Calculated properties

(10-10)-oriented Ga6AsP2Sb3 surface in P31m, film thickness 12.5 Å | DFT (LDA) | electron affinity 4.3 eV
Mg2Cu2SnSb in Pmn21, (100) surface, 6.5 Å film | DFT (r2SCAN) | work function 4.2 eV
(001)-oriented FeSi-type chromium monosilicide surface, film thickness 9.1 Å | DFT-PBEsol (remark: doubtful) | density of states within about 0.2 eV of the Fermi level 0.995 states/eV per atom
GaInSe2 in R3m, 2D form, 3 ML | DFT (r2SCAN) (remark: doubtful) | electron affinity 4.9 eV
BiSbSTe2 in R3m | PBE+D3(BJ) | volume 29 Å³/atom
(11-20)-oriented AlScN2 surface in R-3m, film thickness 6.1 Å | SCAN (remark: doubtful: it includes the strain energy of another functional's geometry) | surface energy 2.6 J/m2
(110)-oriented PdCoFe2 surface in P4/mmm, film thickness 5.7 Å | DFT-PBEsol | density of states within about 0.2 eV of the Fermi level 0.694 states/eV per atom | largest spin moment on one atom 2.939 μB
Cd6S5Se in P3m1 | PBE0@PBE | theoretical widest gap near the Fermi level 2.385 eV | theoretical gap between filled and empty levels 2.385 eV
potassium niobate in Amm2, neutral oxygen-site vacancy (V(O)) (site 2 of 2), 30-atom simulation cell, -1% equibiaxial strain parallel to (100) | DFT-PBEsol | mean outward shift of the defect site's first shell of neighbours 0.093 Å | largest shift of a host atom 0.137 Å
(110)-oriented GeSiO4 surface in C222_1, film thickness 15.2 Å | DFT (LDA) | electron affinity 4.8 eV
GaAl2As3 in Imm2 | DFT (r2SCAN) (remark: doubtful: it includes the strain energy of another functional's geometry) | formation energy -0.6 eV/atom
GST124 in R3m, 2D form, layer count 1 | rev-vdW-DF2 (remark: doubtful) | electron affinity 4.9 eV
TiZrHfN3 in P3m1, neutral hafnium-site vacancy (V(Hf)), 24-atom cell, μi = μi(pure element) | PET-MAD-S 1.6 (machine-learned potential) | formation energy 2.6 eV
MoWSe3Te in P3m1, selenium-site iodine (I(Se)) (site 2 of 6), 1/18 substitution | PBE+D3(BJ) (remark: doubtful: the moment doesn't fit the electron count, so bands are partly filled on this k-mesh) | net spin moment of the cell 0.625 μB | largest spin moment on one atom 0.127 μB
Sn2AuPd, slab model of the (10-10) surface, around 15 Å in thickness | DFT-PBEsol | work function 4.3 eV
(001)-oriented C49 hafnium disilicide surface in Cmcm, film thickness 9.1 Å | PET-OMAD-S (machine-learned potential) | surface energy 1.7 J/m2
(001)-oriented FeSi-type cobalt monogermanide surface, film thickness 9.3 Å | PBE+rVV10L | work function 4.5 eV
(010)-oriented orthorhombic indium monosulfide surface, film thickness 21.4 Å | hybrid DFT (HSE06) (remark: doubtful: the k-mesh, or the interpolation on it, may be too coarse) | work function 4.3 eV
CrVCl6 in R3 | rev-vdW-DF2 | formation energy -1.3 eV/atom
boron arsenide in P-6m2, 2D form, layer count 1 | HSE06@PBE | electron affinity 3.9 eV
FeAsS in P21/c, (010) surface, 5.6 Å film | DFT-PBEsol (remark: doubtful) | mean distance to the nearest neighbour 2.190 Å | distance between the film's outermost nuclei 4.335 Å | shortest distance between two atoms 2.111 Å
gallium telluride, 2D form | DFT-PBE | lattice constant a 4.128 Å | height between the outermost atoms 5.023 Å
orthorhombic germanium selenide, 2D form, 2 ML | HSE06@PBE | theoretical smallest direct gap 1.447 eV; vs experiment: GeSe (Pnma): smallest direct gap 1.52 eV (nanostructure, 4 layers, diffuse reflectance)
cubic potassium copper fluoride | DFT-PBEsol | density of states within about 0.4 eV of the Fermi level 0.329 states/eV per atom